| Compound | Space group | Case | experimental value | Functional | Remark | Result |
|---|---|---|---|---|---|---|
| LaCuGa2 | R-3m | - | - | HSE12s | - | mean density of states in a window of roughly ±0.2 eV centred on E_F 0.391 states/eV per atom; mean carrier speed at the Fermi energy 6.487 10⁵ m/s |
| Ta2Se | P4/nmm | - | volume 18.67 Å³/atom (diffraction) | rVV10 | - | cell volume per atom 20 A^3/atom |
| Pt3CuAl2 | P3m1 | constrained to the Ag3CuAl2 lattice | - | OFR2 | - | mean density of states in a window of roughly ±0.2 eV centred on E_F 0.515 states/eV per atom |
| Li2AlGaI8 | C2 | +0.75% strain applied along the [001] axis | - | SevenNet-l3i5 (machine-learned potential) | - | E_strained − E_unstrained 0.035 meV per atom; longitudinal stress in uniaxial tension (+) or compression (−) 0.033 GPa |
| Pb4Se2STe | Cm | -1% strain applied along the [001] axis | - | HSE06 hybrid DFT | - | longest S bond length in the first coordination shell 3.063 angstrom |
| cubic BaZrO3 | Pm-3m | +2% uniaxial strain along [001] | - | PET-MAD-S 1.6+D3(BJ) (machine-learned potential) | - | E_strained − E_unstrained 5.025 meV per atom; longitudinal stress in uniaxial tension (+) or compression (−) 5.267 GPa |
| RuCoGa2 | C2/m | - | - | PBEsol+DMFT | - | long-time d-shell moment in the paramagnet (maximum over sites) 0.196 μB; largest unscreened (instantaneous) d-shell local moment 1.416 μB; quasiparticle mass enhancement 1.388 |
| InAl6Sb3As4 | C2/m | at 8 GPa | - | r2SCAN meta-GGA | - | a-axis lattice constant 12.57 angstrom; length of lattice vector b 3.711 angstrom; c lattice constant 11.62 angstrom; theoretical density 5.779 g/cm^3; mean nearest-neighbor separation 2.593 angstrom; distance from aluminum to the closest atom in its first coordination shell 2.498 angstrom |
| MgZn3S2Te2 | Amm2 | - | - | SCAN+rVV10 | - | average electron effective mass 0.17 m0 |
| Ca3TaO4 | P2/c | - | - | r2SCAN meta-GGA | - | theoretical density 6.047 g/cm^3; mean nearest-neighbor separation 2.287 angstrom; a-axis lattice constant 5.847 angstrom; length of lattice vector b 6.644 angstrom; c lattice constant 5.458 angstrom; ∠(a, c) of the conventional cell 108.9 deg |
| ilmenite-type nickel titanium trioxide | - | +3% strain applied along the [1-100] axis | unstrained NiTiO3 (R-3): highest zone-centre phonon 705 cm⁻¹ (powder, Raman spectroscopy) | GGA-PBEsol | not the ground state; without LO-TO splitting | top zone-centre optical mode 651 cm⁻¹ |
| RbK2TlCl4 | P2/m | - | - | HSE06 hybrid DFT | - | cell volume per atom 34 A^3/atom |
| ZrSnO4 | I41md | - | - | HSE06 hybrid DFT | - | cell volume per atom 12 A^3/atom |
| Ta5Al | Cmmm | - | - | r2SCAN meta-GGA | - | mean density of states in a window of roughly ±0.4 eV centred on E_F 0.920 states/eV per atom |
| NbVAl | Imma | - | - | MS-PBEl | - | mean density of states in a window of roughly ±0.2 eV centred on E_F 0.853 states/eV per atom |
| HfTiMo6 | Cmmm | - | - | GGA-PBEsol | - | lowest q = 0 optical phonon frequency ν_opt (minus sign if imaginary) 145.9 cm⁻¹; electron-phonon coupling parameter 0.359; mean free path of electrons at room temperature 10.02 nm |